Simulation summary

RbNdMo2O8 (space group Pbcn); r²SCAN; electron effective mass m$_e$* along the a direction: 2.0 m_0; effective electron mass in the c direction: 2.2 m_0; electron m* (∥ b): 32 m_0
LiBa3US6 (space group R-3c); r2SCAN+rVV10; electron mass m* in the basal (ab) plane: 4.0 m_0; effective electron mass in the c direction: 3.9 m_0
orthorhombic Cs$_2$PdRh$_2$S$_4$ (space group Fmmm, no. 69); r2SCAN+rVV10; electron effective mass m$_e$* along the a direction: 0.71 m_0; electron m* (∥ b): 29 m_0
orthorhombic Ba$_3$SiSe$_5$ (space group Pnma, no. 62); r2SCAN+rVV10; electron m* (∥ b): 0.49 m_0; effective electron mass in the c direction: 1.3 m_0; electron effective mass m$_e$* along the a direction: 1.7 m_0
KCoInCl6 (space group C2); r2SCAN+U+rVV10; electron m* (∥ b): 11 m_0; electron effective mass m$_e$* along the a direction: 33 m_0
Tl2AgBr2Cl (space group Cmc21); r2SCAN+rVV10; effective electron mass in the c direction: 0.35 m_0; electron m* (∥ b): 0.65 m_0; electron effective mass m$_e$* along the a direction: 1.1 m_0
monoclinic Sr$_3$Mn$_2$PuO$_9$ (space group C2/m, no. 12); r2SCAN+U; effective mass of electrons in the [10$\bar{1}$] direction: 0.21 m_0; electron mass 18° off the [101] direction: 22 m_0; electron m* (∥ b): 43 m_0
tetragonal Fr$_2$MgH$_4$ (space group I4/mmm, no. 139); r²SCAN; electron mass m* in the basal (ab) plane: 0.43 m_0; effective electron mass in the c direction: 0.40 m_0
trigonal Cs$_3$CaSn$_2$F$_9$ (space group P$\bar{3}$m1, no. 164); r²SCAN; electron mass m* in the basal (ab) plane: 1.5 m_0; effective electron mass in the c direction: 1.3 m_0
orthorhombic C$_3$H$_7$NO$_4$ (space group Pna2$_1$, no. 33); r2SCAN+rVV10; electron m* (∥ b): 2.5 m_0; electron effective mass m$_e$* along the a direction: 6.2 m_0; effective electron mass in the c direction: 9.7 m_0
triclinic C$_9$H$_{14}$BrCl$_3$ (space group P$\bar{1}$, no. 2); r2SCAN+rVV10; electron effective mass at 13° from the a axis: 3.4 m_0; electron mass 16° off the [011] direction: 4.0 m_0; electron mass 20° off the [01$\bar{1}$] direction: 13 m_0
Na2MgThS4 (space group P2/m); r²SCAN; effective mass of electrons in the [101] direction: 0.65 m_0; electron m* (∥ b): 0.76 m_0; electron mass 3° off the [10$\bar{1}$] direction: 6.6 m_0
ErSbO4 (space group P21/c); r²SCAN; electron m* (∥ b): 0.45 m_0; m$_e$* at 2° from the ab-plane normal: 0.51 m_0; electron effective mass at 2° from the a axis: 0.57 m_0
hexagonal Cs$_3$Fe$_2$Br$_9$ (space group P6$_3$/mmc, no. 194); r2SCAN+U+rVV10; electron mass m* in the basal (ab) plane: 6.7 m_0; effective electron mass in the c direction: 25 m_0
monoclinic SrTiO$_3$ (space group P2$_1$/m, no. 11); r²SCAN; electron m* (∥ b): 4.4 m_0; electron effective mass at 10° from the a axis: 7.6 m_0; m$_e$* at 10° from the ab-plane normal: 18 m_0 [lab value: SrTiO3 (Pm-3m): electron mass = 1.5 mₑ (a cyclotron mass, at a low temperature, by quantum oscillations, on electron-doped single crystals)]
tetragonal LiVN$_2$ (space group I$\bar{4}$2d, no. 122); r²SCAN; electron mass m* in the basal (ab) plane: 0.70 m_0; effective electron mass in the c direction: 0.61 m_0